Simulation summary

We ran WC on RbSrAs (rubidium strontium arsenide) (space group #129) and found that its hole mass (harmonic mean over directions) is 0.854 m_e.
As measured, MoSi2 (I4/mmm) has a formation enthalpy of -132 kJ/mol. When β-MoSi2 (space group P6222) is calculated with MS0, the energy of formation is -0.3 eV per atom.
When Cs2ZnF5 (cesium zinc fluoride) (space group #123) is calculated with r2SCAN meta-GGA, the lattice constant a is 6.427 Å, the lattice constant c is 4.134 Å, the density is 4.144 g/cm³, the mean distance to the nearest neighbour is 2.216 Å, the shortest distance from Cs to its first shell of neighbours is 3.095 Å and the longest distance from Cs to its first shell of neighbours is 3.213 Å.
When Lu2RuAgC (lutetium ruthenium silver carbide) (space group #123) is calculated with PBEsol+SOC, the density of states within about 0.2 eV of the Fermi level is 0.484 states/eV per atom.
Experimentally, W0.5Mo0.5Se2 (monolayer, P63/mmc) has an optical gap of 1.63 eV (monolayer, 12 K, photoluminescence). We ran HISS on ordered W0.5Mo0.5Se2 (space group #8) (under 6 GPa pressure) and found that its calculated band gap is 1.1 eV.
When ordered In0.25Al0.75P0.25Sb0.75 (space group #160) is calculated with PBEsol+SOC (remark: doubtful: the gap is so narrow that the bands may be crossed or inverted), the calculated band gap is 0.1 eV.
When intermetallic Co7Cu (space group #225) is calculated with r2SCAN+rVV10, the volume is 11 Å³ per atom.
We ran r2SCAN meta-GGA on BeSe (beryllium selenide) (space group #136) and found that its energy of formation is -0.9 eV per atom.